Simulation summary

[TM] bcc Y (space group Im-3m), pressure: 2 GPa: average volume per atom = 31.3 A^3/atom [measured: Y (P63/mmc) at ambient pressure: volume 33.01 Å³/atom (diffraction)]
[r²SCAN] trigonal GeSi5 (space group P-3m1), -1% uniaxial strain parallel to [0001]: average volume per atom = 20.4 A^3/atom